According to DFT (r2SCAN), a neutral Cu-site vacancy in monoclinic AgCuNiSn [#11] (32-atom supercell) has a density of states within about 0.4 eV of the Fermi level of 0.385 states/eV per atom.
At the DFT (r2SCAN) level, tetragonal Zr2N2O(100) surface [#139] (12.0 Å slab) shows an ionization potential of 4.87 eV.
At the DFT (PBEsol) level, tetragonal Ti4FeRh [#123] shows an elastic constant C33 of 252.4 GPa, an elastic constant C44 of 75.07 GPa, a Poisson's ratio (Hill average) of 0.302, a longitudinal speed of sound in a polycrystal of 6.370 km/s, a transverse speed of sound in a polycrystal of 3.392 km/s and an elastic Debye temperature of 465.3 K.
At the DFT (r2SCAN) level, a substitutional Cd impurity at the Sn site in LiNbO3-type zinc tin trioxide (substituted fraction x = 1/8) shows a lattice constant a of 5.280 Å, a lattice constant c of 14.09 Å, a mean distance from the doped site to its 6 nearest neighbours of 2.201 Å and a change in volume per atom of 0.874 %.
According to HSE06+D3, a two-dimensional crystal of monoclinic YInI6 [#5] (3-layer stack) has a calculated band gap of 2.66 eV.
According to rMS-RPBEl, a thin (110)-oriented layer of Mg2Rh (thickness ≈ 11 Å, In substituted for the outermost Mg) has a work function of 4.30 eV.
According to hybrid DFT (HSE06), the neutral He interstitial in trigonal CsLiZrF6 [#149] (27-atom supercell) has a calculated widest gap near the Fermi level of 9.091 eV and a calculated gap between filled and empty levels of 9.091 eV.
According to hybrid DFT (HSE06), monoclinic TiHf2NbC4 [#10] has a density of states within about 0.4 eV of the Fermi level of 0.186 states/eV per atom.
At the DFT (r2SCAN) level, the (110) surface of TaPt [P4/nmm] (14.2 Å film) shows a surface energy of 2.16 J/m².
According to PET-OMAD-S (machine-learned potential), cubic ScAuAgGa [#216] (remark: without LO-TO splitting) has a highest zone-center phonon frequency of 210 cm⁻¹.
According to HSE06+BSE, monoclinic YSc3Al4O12 [#6] has a binding energy of the lowest direct exciton of 0.804 eV, an energy of the lowest bright exciton of 5.944 eV and a refractive index at 589 nm with excitons of 2.065.
At the vdW-DF2 level, monoclinic InBNP(010) surface [#8] (7.5 Å slab) (remark: doubtful: it includes the strain energy of another functional's geometry) shows a surface energy of -0.57 J/m².
According to BEEF-vdW, the neutral N interstitial in cubic LaAg5 [#216] (24-atom supercell) has a density of states within about 0.4 eV of the Fermi level of 0.464 states/eV per atom.
At the DFT (PBEsol) level, orthorhombic scandium sesquitelluride(001) surface [#70] (12.2 Å slab) shows an ionization potential of 4.86 eV.
At the DFT-LDA level, trigonal RuRhCoAl(11-20) surface [#156] (4.1 Å slab) shows a net magnetic moment of 0.64 μB per atom.
According to DFT (PBEsol), a substitutional Cd impurity at the Ga site (site 1 of 2) in monoclinic ScInGaN3 [#12] (substituted fraction x = 1/4) has a substitution energy of 2.65 eV.
At the AM05 level, a substitutional Bi impurity at the Sn site in orthorhombic distrontium stannate [#64] (substituted fraction x = 1/4) (remark: doubtful: it includes the strain energy of another functional's geometry) shows a substitution energy of 2.98 eV.
At the DFT (r2SCAN) level, a substitutional Pt impurity at the Pd site in orthorhombic LaCoPdP2 [#67] (substituted fraction x = 1/6) shows a lattice constant a of 5.874 Å, a lattice constant b of 5.893 Å, a lattice constant c of 9.394 Å, a mean distance from the doped site to its 4 nearest neighbours of 2.526 Å and a change in volume per atom of -0.029 %.
At the mTASK level, orthorhombic ScAgZrS4 [#74] shows a calculated widest gap near the Fermi level of 1.324 eV and a calculated gap between filled and empty levels of 1.324 eV.
At the DFT (PBEsol) level, In substituting for Mg in MgBi2O6 [P42/mnm] (25% In) shows a calculated gap between filled and empty levels of 0.000 eV.
At the WC level, monoclinic BaFeN3 [#12] shows a density of states within about 0.2 eV of the Fermi level of 0.311 states/eV per atom, a spin polarisation near the Fermi level of -51.35 % and a largest spin moment on one atom of 0.282 μB.
At the DFT (PBEsol) level, tetragonal Lu2SeS [#123] shows a density of states within about 0.4 eV of the Fermi level of 0.403 states/eV per atom, a shear modulus (Hill average) of 38.79 GPa, a Young's modulus (Hill average) of 103.3 GPa, an energy of mixing from LuS and LuSe in the Fm-3m structure of 28.91 meV/atom and a Poisson's ratio (Hill average) of 0.332.
According to DD-PBE0, orthorhombic In2B25P27 [#44] (closely spaced impurity pair) has a calculated widest gap near the Fermi level of 0.924 eV and a calculated gap between filled and empty levels of 0.924 eV.
At the r2SCAN+SOC level, a neutral C vacancy (next to 3 Hf and 3 Nb) in Hf2Nb2C3 [P-1] (35-atom cell, from the pure elements) (remark: doubtful: it includes the strain energy of another functional's geometry) shows a formation energy of 2.74 eV.
According to PET-OMat-S (machine-learned potential), a substitutional Pb impurity at the Sb site (next to 6 Te) in trigonal GeSb4STe6 [#164] (substituted fraction x = 1/12) (remark: doubtful: it includes the strain energy of another functional's geometry) has a substitution energy of -0.47 eV.
At the DFT (r2SCAN) level, a substitutional Si impurity at the P site in triclinic silver(I) phosphate [#2] (substituted fraction x = 1/4) shows a lattice constant a of 4.955 Å, a lattice constant b of 5.524 Å, a lattice constant c of 9.306 Å, a mean distance from the doped site to its 4 nearest neighbours of 1.641 Å and a change in volume per atom of -1.018 %.
According to DFT (PBEsol), orthorhombic LaAuInGa2(100) surface [#44] (6.5 Å slab) has a surface energy of 1.06 J/m².
At the DFT (PBEsol) level, LiBa2Sr2Bi3O12 [Fmmm] shows a calculated band gap of 0.50 eV.
At the PET-OMAD-S (machine-learned potential) level, CdPb3SSeTe2 [Fmmm] shows a formation energy of -0.39 eV per atom.
According to hybrid DFT (HSE06), orthorhombic Au4InSn2(010) surface [#55] (10.4 Å slab) has a calculated band gap of 0.00 eV.
At the DFT (r2SCAN) level, tetragonal WCr8 [#139] shows a volume of 11.8 Å³ per atom.
At the DFT (PBEsol) level, polar orthorhombic zirconium oxide shows a volume of 11.2 Å³ per atom. Experiment gives it a volume of 11.28 Å³/atom (diffraction).